When rhombohedral HAlO2 [R3m, rhombohedral] is calculated with HSE, the calculated smallest direct gap is 8.033 eV.

As measured, unstrained Mg2Si (fluorite, Fm-3m) has a smallest direct gap of 2.1 eV (Γ15 to Γ1 transition, from optical spectra). We ran sX-LDA on cubic Mg2Si (-1% biaxial strain in the (111) plane) and found that its calculated smallest direct gap is 2.058 eV.

We ran HSE on monoclinic TiTl2Br6 [C2/m, monoclinic] and found that its calculated smallest direct gap is 2.618 eV.

When orthorhombic AlIn4PAs4 [Imm2, orthorhombic] (at 3 GPa) is calculated with evGW@r²SCAN, the calculated smallest direct gap is 1.289 eV.

We ran HSE on tetragonal GaAsO4 [I-4, tetragonal] (on the lattice of GaVO4) and found that its calculated smallest direct gap is 4.910 eV.

We ran LDA on orthorhombic PbHf2SiO8 [Cmm2, orthorhombic] and found that its calculated smallest direct gap is 1.486 eV.

When Ag2HgSiS2Se2 [Fmm2] is calculated with HSE, the calculated smallest direct gap is 1.349 eV and the directionally averaged hole effective mass (harmonic mean) is 0.673 m_0.

We ran GW (G0W0 from r²SCAN) on rhombohedral ZrSnCl6 [R-3, rhombohedral] and found that its calculated smallest direct gap is 4.077 eV.

We ran r²SCAN on trigonal ZnCd5S6 [P3m1, trigonal] and found that its calculated smallest direct gap is 1.603 eV.

When monoclinic HfTl2Cl2Br4 [C2/m, monoclinic] is calculated with HSE, the calculated smallest direct gap is 4.288 eV.

We ran HSEsol on hexagonal NaBC [P6_3/mmc, hexagonal] and found that its calculated smallest direct gap is 1.764 eV.

When tetragonal SrBaSbF [P4/nmm, tetragonal] is calculated with HSE, the calculated smallest direct gap is 1.556 eV.

We ran HSE on rhombohedral AlGa3P2Sb2 [R3m, rhombohedral] and found that its calculated smallest direct gap is 0.309 eV.

When monoclinic Ga2InSb3 [C2/m, monoclinic] is calculated with HISS, the calculated smallest direct gap is 0.718 eV.

When H2InI5 [P1] is calculated with M11, the calculated smallest direct gap is 7.871 eV.

When HgGa2PbBr4 [C2/m] is calculated with r²SCAN+SOC, the calculated smallest direct gap is 1.937 eV.

When orthorhombic HfCu2BaS4 [I222, orthorhombic] is calculated with DD-r²SCANH, the calculated smallest direct gap is 2.919 eV.

We ran GW (G0W0 from r²SCAN) on tetragonal GaNaI4 [I-4, tetragonal] and found that its calculated smallest direct gap is 5.520 eV.

We ran HSE on monoclinic GaAl2InP2Sb2 [Pm, monoclinic] and found that its calculated smallest direct gap is 0.825 eV, its directionally averaged hole effective mass (harmonic mean) is 0.231 m_0, its Hill shear modulus is 36.44 GPa, its VRH-averaged elastic modulus E is 92.11 GPa, its ν_VRH is 0.264 and its Vickers hardness (empirical model) is 5.503 GPa.

When elpasolite YNaCs2F6 is calculated with r²SCAN, the calculated smallest direct gap is 8.106 eV.

When orthorhombic TiHf3O8 [Immm, orthorhombic] is calculated with GGA-PBEsol, the calculated smallest direct gap is 2.652 eV.

We ran HSE on ZrRu2Si [Fm-3m] (-1% uniaxial strain along [001]) and found that its calculated smallest direct gap is 0.870 eV.

Measurements on SiO2 (P42/mnm) find an optical gap of 8.75 eV (single crystal, 290 K, optical absorption threshold). When stishovite (SiO2) is calculated with mBEEF, the calculated smallest direct gap is 6.591 eV.

When triclinic HfMg4Ge3O12 [P-1, triclinic] is calculated with evGW0@r²SCAN, the calculated smallest direct gap is 5.953 eV.

When SrAl2S4 [I422] (on the lattice of BaAl2S4) is calculated with DD-r²SCANH, the calculated smallest direct gap is 5.740 eV.

When cubic PbSr3O4 [Pm-3m, cubic] (on the lattice of Sr3CaO4) is calculated with sX-LDA, the calculated smallest direct gap is 1.804 eV.

When rhombohedral ZnCd3S2Te2 [R3m, rhombohedral] is calculated with HSE12, the calculated smallest direct gap is 1.239 eV.

We ran PBE0 on trigonal Bi4SnS7 [P-3m1, trigonal] (-2.4% uniaxial strain along [11-20]) and found that its calculated smallest direct gap is 1.671 eV.

When trigonal KRbSeS [P3m1, trigonal] (on the lattice of CsKSeS) is calculated with GGA-PBEsol, the calculated smallest direct gap is 1.208 eV.

We ran revPBE0 on RbBeAs [P-6m2] and found that its calculated smallest direct gap is 2.357 eV.

We ran GGA-PBEsol on tetragonal Al2GaTl2N5 [I-4m2, tetragonal] (remark: doubtful: the gap is so narrow that the bands may be crossed or inverted) and found that its calculated smallest direct gap is 0.091 eV.

Experiment gives unstrained V2O5 (Pmmn) a smallest direct gap of 2.3 eV (powder, diffuse reflectance). We ran r²SCANh on orthorhombic V2O5 [Pmmn, orthorhombic] (+1.5% biaxial strain in the (100) plane) and found that its calculated smallest direct gap is 3.438 eV.